Calculated properties

L21 Pd₂TiIn | PET-MAD (a learned potential that was trained on r2SCAN), at its own relaxed structure and not DFT's | average volume per atom: 16.4 Å³/atom
spinel cadmium chromite | MS2 | a: 8.602 Å [measured: a = 8.6 Å (H1_1 (spinel type), diffraction)]
C15 NbCr₂ (Fd3̄m) | revPBE+D3 | average volume per atom: 13.4 Å³/atom [measured: volume = 14.13 Å³/atom (diffraction)]
anatase (titanium dioxide) | AM05 | theoretical VBM–CBM gap: 2.12 eV [measured: band gap = 3.2 eV (anatase)]
Ni₂TiIn (Fm3̄m) | RPBE | E_form: -0.32 eV per atom [measured: formation enthalpy = -114 kJ/mol (298 K, direct reaction calorimetry)]
CsGdZnTe₃ (Cmcm) | r2SCAN+D3 | Gd spin moment: 7.02 μ_B
goslarite (ZnSO₄·7H₂O) | r2SCAN0 | incompressibility: 27 GPa
Heusler Cu₂MnIn | BEEF-vdW, with its ensemble's spread | E_form: 0.04 eV per atom